First-principles data

[PBEsol] TaOTe in Pmn21: volume = 17.6 Å³/atom
[PBEsol] BaSr4 intermetallic in R-3m: volume = 53.3 Å³/atom
[MACE-MPA-0 (machine-learned potential)] Mn2Rh3Au3 intermetallic in P-4m2: volume = 15.6 Å³/atom
[PET-OMat-S (machine-learned potential)] manganese cobalt nickel boride (MnCoNi2B2) in Fmm2: volume = 8.8 Å³/atom
[LDA] theta-Ni2Si in P63/mmc, pressure: 6 GPa: volume = 10.1 Å³/atom [experiment: Ni2Si (P63/mmc) at ambient pressure: volume = 10.51 Å³/atom (diffraction)]
[PBE] SrCaSn2O6 in P4/mmm: volume = 14.0 Å³/atom
[PBE+D3(BJ)] In2TeSe in R3m: volume = 32.1 Å³/atom
[PET-OMat-S (machine-learned potential)] Rh in Fm-3m: volume = 14.0 Å³/atom [experiment: volume = 13.75 Å³/atom (diffraction)]